First-principles data

- Al3Co4Ti (I4/mmm): PBEsol+SOC net magnetic moment 0.12 μB/atom
- Au4Cu2Li3 (C2/m): GGA-PBEsol volume 14.4 Å³/atom
- Mo (I4/mmm): GGA-PBEsol volume 15.7 Å³/atom; vs experiment: Mo (Im-3m): volume 15.57 Å³/atom (diffraction)
- V4Mn (I4/m): MACE-MPA-0 (machine-learned potential) shear modulus (Hill average) 76.73 GPa, Young's modulus (Hill average) 204.9 GPa, elastic constant C11 325.4 GPa, elastic constant C12 161.1 GPa, elastic constant C13 139.5 GPa, elastic constant C33 334.6 GPa